- LaO (Fm-3m), using the CeO cell parameters: DFT-PBEsol (remark: without LO-TO splitting) maximum zone-center phonon frequency (no LO-TO splitting) 419 cm^-1
- In4PSb3 (Pmm2): PET-OMAD-S (machine-learned potential) (remark: without LO-TO splitting) maximum zone-center phonon frequency (no LO-TO splitting) 292 cm^-1
- SiGe (I-4m2), -2.4% (001) biaxial strain, out-of-plane dimension fixed: GFN1-xTB (tight binding) (remark: without LO-TO splitting) maximum zone-center phonon frequency (no LO-TO splitting) 473 cm^-1; vs measured: Si0.5Ge0.5 (diamond-type random alloy, Fd-3m): highest zone-centre phonon = 490 cm⁻¹ (film, 300 K, Raman scattering)
- Ag2CuIn3Sn2 (Pm): SevenNet-0 (machine-learned potential) (remark: doubtful: it relaxed to a cell whose proportions differ from the given one's by over 8%; without LO-TO splitting) maximum zone-center phonon frequency (no LO-TO splitting) 150 cm^-1
- lonsdaleite (C) (P63/mmc), +2% biaxial strain in the (0001) plane, other dimensions held: MACE-MPA-0 (machine-learned potential) (remark: without LO-TO splitting) maximum zone-center phonon frequency (no LO-TO splitting) 1205 cm^-1; vs measured: unstrained C (diamond, Fd-3m): highest zone-centre phonon = 1332 cm⁻¹ (single crystal, Raman)
- WMoO6 (P4mm): PW91 (remark: without LO-TO splitting) maximum zone-center phonon frequency (no LO-TO splitting) 995 cm^-1
- KLaTi2O6 (Amm2): DFT (r2SCAN) (remark: without LO-TO splitting) maximum zone-center phonon frequency (no LO-TO splitting) 744 cm^-1
- CsPbSnCl5 (Fmmm): DFT (LDA) (remark: without LO-TO splitting) maximum zone-center phonon frequency (no LO-TO splitting) 226 cm^-1
- SnGe4SSe4 (C2/m): rev-vdW-DF2 (remark: without LO-TO splitting) maximum zone-center phonon frequency (no LO-TO splitting) 177 cm^-1
- Al2Ru (Fm-3m): DFT-PBEsol (remark: without LO-TO splitting) maximum zone-center phonon frequency (no LO-TO splitting) 326 cm^-1
- Pb2SnNbO6 (P4/mmm): MACE-MPA-0 (machine-learned potential) (remark: without LO-TO splitting) maximum zone-center phonon frequency (no LO-TO splitting) 590 cm^-1
- rutile SnO2 (P42/mnm), +0.75% biaxial strain in the (110) plane: rigid-ion Morse (force field) (remark: without LO-TO splitting) maximum zone-center phonon frequency (no LO-TO splitting) 845 cm^-1; vs measured: unstrained SnO2 (rutile, P42/mnm): highest zone-centre phonon = 782 cm⁻¹ (single crystal, B2g, Raman active)
- SiSn (P-3m1): DFT (LDA) (remark: without LO-TO splitting) maximum zone-center phonon frequency (no LO-TO splitting) 394 cm^-1
- TaNbCo4 (R-3m): PET-OMat-S (machine-learned potential) (remark: without LO-TO splitting) maximum zone-center phonon frequency (no LO-TO splitting) 357 cm^-1
- Co3Cu (C2/m): EAM (force field) (remark: without LO-TO splitting) maximum zone-center phonon frequency (no LO-TO splitting) 309 cm^-1
- wurtzite GaSb (P63mc), -1.2% uniaxial strain along [11-20]: PBE+D3 (remark: without LO-TO splitting) maximum zone-center phonon frequency (no LO-TO splitting) 232 cm^-1; vs measured: GaSb (F-43m): highest zone-centre phonon = 226 cm⁻¹ (by Raman scattering, on a bulk sample)